Computed values

* NiPt₅As (Pmmm, #47), substitutional lead on the arsenic site, 1-in-4 replacement: HSE06 (remark: doubtful: it includes the strain energy of another functional's geometry) substitution energy 1.04 eV
* IrNb₈ (I4/mmm, #139), (100) face, 19.4 Å thick layer: vdW-DF2 work function 3.49 eV
* Sc₈Si₃Te₄Se (R3̄m, #166), neutral scandium-site vacancy (next to 3 Si and 3 Te), relative to the pure elements, supercell of 32 atoms: r2SCAN formation energy 3.81 eV
* AlCo₄Ti₅ (P4/mmm, #123), (110) face, 4.1 Å thick layer: PBEsol work function 4.08 eV
* Mo4Se2STe5 (Cm): LDA (remark: doubtful: it includes the strain energy of another functional's geometry) energy of mixing from Mo4S3Te5 and Mo4Se3Te5 in the Cm structure 1.477 meV/atom
* AlAgZr₂ (P4/mmm, #123), neutral native aluminum interstitial, relative to the pure elements, supercell of 32 atoms: rMS-RPBEl (remark: doubtful: it includes the strain energy of another functional's geometry) formation energy 1.81 eV
* GaZn₂Y₃ (P4/mmm, #123): HSE06 density of states within about 0.4 eV of the Fermi level 0.575 states/eV per atom
* Ga₄InPAs₄ (Imm2, #44): PET-MAD-S 1.6 (machine-learned potential) elastic Debye temperature 316.2 K
* Au₃Ti₂ (P4/nmm, #129): MACE-MPA-0 (machine-learned potential) formation energy -0.41 eV per atom
* ReLa₂LiO₆ (P2₁/c, #14): r2SCAN formation energy -2.86 eV per atom
* InBa₂Te₄ (P2₁/m, #11), (100) face, 7.8 Å thick layer: HSE06 (remark: doubtful) work function 4.63 eV
* AlGaSrS₄ (P4/nbm, #125), (100) face, 11.0 Å thick layer: LAK (remark: doubtful: it includes the strain energy of another functional's geometry) surface energy 0.33 J/m²
* AgCaAsO₄ (I4̄, #82): rMS-RPBEl (remark: doubtful: it includes the strain energy of another functional's geometry) formation energy -1.46 eV per atom
* anti-K2NiF4-type K₄OBr₂, (100) face, 5.1 Å thick layer: HSE06 calculated band gap 2.21 eV
* Ga₃NiMg₂ (Cmcm, #63), (010) face, 8.5 Å thick layer: HSE12 calculated band gap 0.00 eV
* Cu₈Au₂Ge (C2/m, #12), (100) face, 12.6 Å thick layer: r2SCAN calculated band gap 0.00 eV
* GaY₃Se₆ (Cmc2₁, #36): PBEsol (remark: doubtful) hole mass (harmonic mean over directions) 0.406 m_e
* BiYK₂S₄ (P2/m, #10), neutral yttrium-on-potassium antisite (site 2 of 2), 32-site supercell: HSE06 calculated widest gap near the Fermi level 2.779 eV, calculated gap between filled and empty levels 0.000 eV
* AlGaAsSb (R3m, #160), neutral antimony-on-aluminum antisite (next to 3 As and 1 Sb), 32-site supercell: r2SCAN calculated gap between filled and empty levels 0.000 eV
* high-temperature hexagonal barium aluminum oxide: r²SCAN+D3(BJ) calculated widest gap near the Fermi level 4.540 eV, calculated gap between filled and empty levels 4.540 eV; vs measured: BaAl2O4 (P63): optical gap = 6.5 eV (roughly, at 10 K, by ultraviolet excitation spectroscopy, on a powder)
* InAu₆Sb (P6̄m2, #187): PBEsol density 15.98 g/cm³, mean distance to the nearest neighbour 2.922 Å, lattice constant a 6.004 Å, lattice constant c 4.722 Å, mean distance from Au to its 12 nearest neighbours 2.963 Å
* BaOsO3 (Pm-3m), neutral Os vacancy, 35-atom cell: rMS-RPBEl density of states within about 0.4 eV of the Fermi level 0.591 states/eV per atom, spin polarisation near the Fermi level 4.62 %, net spin moment of the cell 2.628 μB, largest spin moment on one atom 0.282 μB
* Al₄Ni₂Co (R3̄m, #166): MACE-MPA-0 (machine-learned potential) formation energy -0.60 eV per atom
* MgBiO3 (R3), Li substituting for Mg (site 1 of 2), 1 in 8: r²SCAN+D3(BJ)-ATM substitution energy 2.91 eV